Calculated properties

InGaAs₂ in P3m1, biaxially strained by -1.6% in the (0001) plane; GFN1-xTB (tight binding); average volume per atom 24.7 Å³/atom
B₂NP in P6̄m2; PBE+D3(BJ); average volume per atom 12.1 Å³/atom
Sn₃GeSi₂N₈ in Pm, biaxially strained by +1.5% in the (100) plane; PET-OMAD-S+D3(BJ) (machine-learned potential); average volume per atom 13.4 Å³/atom
MgZn₅S₆ in Cm, +3% uniaxial deformation along [001]; PET-MAD-S 1.6+D3(BJ) (machine-learned potential); average volume per atom 20.0 Å³/atom
purple plague (AuAl₂) in Fm3̄m, external pressure of 6 GPa; rSCAN; average volume per atom 17.3 Å³/atom; vs measured: AuAl2 (Fm-3m) at ambient pressure: volume = 18.00 Å³/atom (diffraction)
FeCoB in Ima2, biaxially strained by -3% in the (001) plane; DFT-PBE; average volume per atom 8.6 Å³/atom
Ti₇C₃N₄ in R3m, biaxially strained by +0.75% in the (112̄0) plane; PET-MAD-S 1.6 (machine-learned potential); average volume per atom 9.9 Å³/atom
neodymium manganite (NdMnO₃) in Pm3̄m; PET-OMat-S (machine-learned potential) (remark: not the ground state); average volume per atom 12.0 Å³/atom; vs measured: NdMnO3 (Pnma): volume = 11.95 Å³/atom (diffraction)